[r2SCANh] Li3ZrNbTe2O12 [P1]: heat of formation = -2.15 eV per atom
[r2SCAN+rVV10] Cu2HgSnTe2Se2 [C2] (remark: 29% if the elements aren't told apart): Wulff area ratio A_{hkl}/A_total for the dominant form = 18 %
[DFT (r2SCAN)] Rb2Ba22Si8O39 [P4/m], interstitial O (remark: may include the filling of a band): O–host binding energy for a single guest atom = 1.40 eV
[DFT (r2SCAN)] ScTiTaOs4Al [P4/mmm]: shear modulus = 126 GPa, elastic modulus (E) = 324 GPa
[HSE06+D3] Cd3(SO4)F4 [P-3]: magnetic moment per atom = 0.00 Bohr magnetons per atom
[r2SCAN+D4] Ti2N3H2 [R-3m]: bulk elastic modulus = 98 GPa
[DFT (r2SCAN)] Pb8Zr7TcO24 [R3]: ρ_calc = 8.10 g/cm3, formation energy with respect to competing phases = 33 meV per atom, cohesive energy Ec = 5.96 eV per atom
[r2SCAN+rVV10] CaInAl3Si5O16 [P-1]: ρ_calc = 2.94 g/cm3, cohesive energy Ec = 6.35 eV per atom
[DFT (PBEsol)] Hf9Si8N16 [C2/m]: magnetic moment per atom = 0.00 Bohr magnetons per atom
[DFT (r2SCAN)] Zn3Ti2O7 [Cmc21], (401) surface: E_surf = 1.21 J m-2
[DFT (r2SCAN)] Zr4TiC5 [C2/m]: mean atomic volume = 12.5 Å^3/atom
[hybrid DFT (HSE06)] YScO3 [R3c]: mean atomic volume = 12.8 Å^3/atom
[hybrid DFT (HSE06)] Ta3Co3Sb4 [I-43d]: calculated band gap Eg = 0.69 eV
[DD-RSH-CAM with spin-orbit coupling] zircon-type LaVO4: calculated band gap Eg = 6.25 eV; vs measured: LaVO4 (monoclinic monazite, P21/c): band gap 3.4 eV (powder, 300 K, diffuse reflectance)
[DFT (r2SCAN)] hexagonal WC [P-6m2], (11-20) surface: work function Φ = 4.68 eV; vs measured: WC (P-6m2): work function 3.6 eV (298 K)
[r2SCAN+U+rVV10] TiO(NO3)2 [Cmc21]: mean atomic volume = 12.0 Å^3/atom